Calculated properties

[rigid-ion Morse (force field)] O8Sn3Zr (space group I-42m) (remark: doubtful: the cell and its end members may not have kept one structure): alloy formation enthalpy from the P42/nmc parent compounds ZrO2 and SnO2 = 21.01 meV atom⁻¹
[optPBE-vdW] NbPd3Zn2 (space group P4/mmm), (110) surface, 6.0 Å film (remark: doubtful: it includes the strain energy of another functional's geometry): surface energy γ = 1.64 J/m2
[HSE06] BeHg4Te5 (space group Cm), (010) surface, 4.5 Å film: mean nearest-neighbour (NN) spacing = 2.601 Å, distance between the top and bottom atomic planes of the slab = 3.237 Å, shortest interatomic distance = 2.349 Å
[PBEsol] Pb2SeSn2Te3 (space group C2/m), (100) surface, 21.8 Å film: IP = 4.69 eV
[r2SCAN] Hf2N4TiZr (space group P3m1): cell volume per atom = 11.2 Å3/atom
[MACE-MPA-0 (machine-learned potential)] Ba2Bi4Mg2Sc (space group C2/m): GH = 16.16 GPa, isotropic Young's modulus in the Voigt–Reuss–Hill (VRH) scheme = 41.97 GPa, Poisson's ratio (Voigt–Reuss–Hill average) = 0.298, polycrystalline P-wave velocity = 2.913 km s⁻¹, S-wave velocity of the polycrystalline material = 1.562 km s⁻¹, elastic Debye temperature θD = 161.0 K
[PBEsol] CoFe3Ni3Pt (space group Fmmm): bulk modulus B0 = 225 GPa
[optPBE-vdW] Au2GaMn (space group Fm-3m): calculated bandgap = 0.00 eV
[PBEsol] BiNaRbTl, slab model of the (11-20) surface, about 11 Å thick (on the ordered crystal's own axes), with K for the outermost Na: IP = 2.47 eV
[HSE06] Bi2La3Se (space group P-3m1), (10-10) surface, 11.7 Å film: calculated bandgap = 0.00 eV
[r2SCAN] Zr5Fe4Co (space group P4/mmm): cell volume per atom = 16.5 Å3/atom
[LAK] ordered Ag2Te0.5Se2.5 (space group I4/m): formation energy from the elements = -0.05 eV per atom
[PBEsol] Zr2Ru3PdSi3 (space group Amm2), (010) surface, 16.3 Å film: workfunction = 3.82 eV
[PBEsol] C3Nb2Ta2, slab model of the (11-20) surface, about 8 Å thick (on the ordered crystal's own axes), with W for the outermost Ta: DOS near EF (about ±0.2 eV) = 0.530 states/eV per atom
[BEEF-vdW] Bi2NTi6, slab model of the (0001) surface, about 14 Å thick (on the ordered crystal's own axes), with Sb for the outermost Bi: spin polarisation of the electronic states near the Fermi level = 0.65 %, largest local spin magnetic moment μ_spin = 0.487 μB
[PBEsol] Sr2CaAu2 (space group P4/mbm), neutral Sr-on-Ca antisite, 40-atom cell, from the pure elements: ΔEf = 0.14 eV
[HSE06] AsBiP4Y6 (space group C2/m) (remark: doubtful: it includes the strain energy of another functional's geometry): alloy formation enthalpy from the C2/m parent compounds Y6As5Bi and Y6P5Bi = 3.339 meV atom⁻¹
[PBEsol] Cs4O4Rh (space group C2/m): magnetization M = 0.33 μB per atom
[HSE06] HfNi4P2 (space group P42/mnm), (001) surface, 8.8 Å film: DOS near EF (about ±0.2 eV) = 0.462 states/eV per atom
[r2SCAN+D3(BJ)] AgC2F6O6S2 (space group P-1): cell volume per atom = 13.5 Å3/atom [lab value: volume = 13.86 Å³/atom (293 K, diffraction)]
[vdW-DF-cx] CdNaRbSeTe (space group Ama2): formation energy from the elements = -0.95 eV per atom
[HSE06] AsHfPZr (space group P-6m2), (11-20) surface, 9.2 Å film: calculated bandgap = 0.00 eV
[rVV10] Sb2SSe2 (space group R3m) (remark: doubtful: the gap is so narrow that the bands may be inverted): conduction-band effective mass = 0.37 m0
[r2SCAN+rVV10] CoNiPtSi3 (space group R3m): formation energy from the elements = -0.33 eV per atom
[PBEsol] Co4Sn6Y (space group I-42m), (100) surface, 9.9 Å film: mean nearest-neighbour (NN) spacing = 2.522 Å, distance between the top and bottom atomic planes of the slab = 8.988 Å, shortest interatomic distance = 2.315 Å
[DD-RSH-CAM] Ba2BiNbO6 (space group R-3), neutral Ba vacancy, 30-atom cell: calculated widest band gap in the vicinity of the Fermi level = 2.345 eV, calculated HOMO-LUMO gap = 2.345 eV [lab value: Ba2BiNbO6 (double perovskite, R-3): band gap = 2.8 eV (film, 300 K, UV-vis-NIR absorption)]
[PBEsol] CoFe2Ga8Ru5 (space group I4/mmm): formation energy from the elements = -0.26 eV per atom
[TASK] AuBaGa2 (space group Cmcm), (001) surface, 14.4 Å film: workfunction = 2.67 eV
[PET-MAD-S 1.6 (machine-learned potential)] Al4Ir2Rh (space group P2/m): formation energy from the elements = -0.92 eV per atom
[r2SCAN] ordered Sc0.6Ga0.4N (space group Immm), (001) surface, 7.7 Å film: IP = 2.97 eV
[PBEsol] CaMnSe3Sr (space group Cmcm), Cl incorporated on the Se sublattice (6-fold site), 1 in 18 (remark: not the ground state): total magnetic moment per cell = 29 μB, largest local spin magnetic moment μ_spin = 4.015 μB
[MACE-MPA-0 (machine-learned potential)] CCr5Ge3 (space group P63/mcm): C44 = 96.11 GPa, Poisson's ratio (Voigt–Reuss–Hill average) = 0.260